double perovskite Ba₂NaOsO₆ was studied in WC (remark: doubtful), where its density of states within about 0.4 eV of the Fermi level equals 0.404 states/eV per atom.
A Ge dopant on an In site (GeIn) in CuInS₂ [P6₃/mmc] (1 in 8) was studied in SCAN (remark: doubtful: it includes the strain energy of another functional's geometry), where its substitution energy equals 1.69 eV.
The (11-20) facet of In₄GaP₅ [R3m] (6.1 Å film) was studied in r2SCAN+D3(BJ)-ATM, where its ionization energy equals 5.45 eV.
A 2D form of TaNbS₄ was studied in r2SCAN, where its work function equals 6.15 eV.
The (11-20) facet of IrCo [R-3m] (9.2 Å film) was studied in LDA, where its surface energy equals 3.29 J/m2.
Within PBEsol, the (11-20) surface of Zn2STe [R3m] (4.0 Å film) is found to have a calculated band gap of 2.65 eV. In experiments on bulk ZnS0.5Te0.5 (alloy), the band gap is 2.36 eV.
Within LDA, a neutral Zr monovacancy (VZr) (site 2 of 2) in a sheet of Zr₃S₄Se₂ (27-atom cell) (remark: doubtful: the moment doesn't fit the electron count, so bands are partly filled on this k-mesh) is found to have a net spin moment of the cell of 1.5 μB and a largest spin moment on one atom of 0.296 μB.
The (001) facet of fcc Co (8.7 Å film) was studied in WC, where its density of states within about 0.2 eV of the Fermi level equals 1.160 states/eV per atom, its spin polarisation near the Fermi level equals -73.90 % and its largest spin moment on one atom equals 1.854 μB.
The (110) facet of Pb₂TeS [P4/mmm] (6.3 Å film) was studied in rev-vdW-DF2, where its ionization energy equals 4.53 eV.
Within PBEsol, NiMn [R-3m] (remark: doubtful) is found to have a volume of 10.3 Å³/atom. Measurements on NiMn (P4/mmm) find a volume of 11.89 Å³/atom (diffraction).
Within PBE, a (100) film of HfTi2 (about 7 Å thick ({111} on the underlying cubic axes)) is found to have a density of states within about 0.2 eV of the Fermi level of 1.775 states/eV per atom.
Within Stillinger-Weber (force field), the (11-20) facet of CdZn₄S₄Se [R3m] (7.9 Å film) is found to have a surface energy of 1.03 J/m2.
Bi₂Sb₆SeSTe₁₀ [Pm] was studied in PBE+D3 (remark: doubtful: it includes the strain energy of another functional's geometry), where its energy of mixing from BiSb3SeTe5 and BiSb3STe5 in the R3m structure equals 1.222 meV/atom.
Within LDA, Ga₅AlN₆ [P31m] is found to have a calculated widest gap near the Fermi level of 2.212 eV and a calculated gap between filled and empty levels of 2.212 eV.
The (10-10) surface of MgTe [P63mc] (12.0 Å film) was studied in r2SCAN, where its ionization energy equals 5.84 eV.
Within PBEsol, ScAlN2 [P3m1] is found to have a volume of 12.2 Å³/atom.
Within PBE, Ge₂BiSbTe₅ [Cm] is found to have a calculated band gap of 0.35 eV.
Within PBEsol, the (100) surface of ZrO2 [Pca21] (10.6 Å film) is found to have an ionization energy of 7.22 eV.
The (010) surface of Ga2AlP2As [Cm] (3.9 Å film) was studied in SevenNet-0 (machine-learned potential), where its surface energy equals 0.57 J/m2.
Within optB88-vdW, a neutral Sb-on-Sc antisite (SbSc) in a sheet of ScSbSeTe₂ (35-atom cell, from the pure elements) (remark: doubtful: it includes the strain energy of another functional's geometry) is found to have a formation energy of 2.85 eV.
A sheet of AgBiOCl2 [Cmcm] (2 layers) was studied in rev-vdW-DF2 (remark: doubtful: the cells may differ in a second way, such as a distortion that only some of them made, so their differences needn't come from the stated change), where its electron affinity equals 4.21 eV.
Within PBEsol, In2Ga2Sb3P [Fmm2] is found to have an energy of mixing from InGaSb2 and InGaP2 in the P-4m2 structure of 22.80 meV/atom.
Within HSE06, a 2D form of ZrSnS₂Se₂ [Pm] (1 layer) (remark: doubtful) is found to have an electron affinity of 6.03 eV.
The (010) facet of beta-NaFeO2-type ZnGeN₂ (9.6 Å film) was studied in PBEsol+D3 (remark: doubtful: it includes the strain energy of another functional's geometry), where its surface energy equals 2.27 J/m2.
The (101) facet of BaCu₂As₂ [I4/mmm] (7.9 Å film) was studied in PBE, where its density of states within about 0.2 eV of the Fermi level equals 0.458 states/eV per atom.
The (010) surface of Bi4PO4Cl [C2/m] (7.8 Å film) was studied in PBE, where its electron affinity equals 3.47 eV.
Within PET-OMAD-S (machine-learned potential), the (10-10) facet of wurtzite BN (11.1 Å film) is found to have a surface energy of 2.28 J/m2.
A neutral Al monovacancy (VAl) in AlB₂N₂P [Cm] (36-atom cell) was studied in r2SCAN+D3(BJ), where its mean outward shift of the defect site's first shell of neighbours equals 0.040 Å and its largest shift of a host atom equals 0.288 Å.
The (11-20) facet of HfTaSi₂ [R-3m] (5.5 Å film) was studied in PET-OMat-S (machine-learned potential), where its surface energy equals 1.80 J/m2.
Within MACE-MPA-0+D3(BJ) (machine-learned potential), a 2D form of Ti₂N₂ClBr [Pmm2] (2 layers) is found to have a cleavage energy of 0.33 J/m2.
orthorhombic InVO₄ was studied in PBEsol, where its formation energy equals -2.12 eV/atom.
A 2D form of BP was studied in optB86b-vdW, where its electron affinity equals 4.30 eV.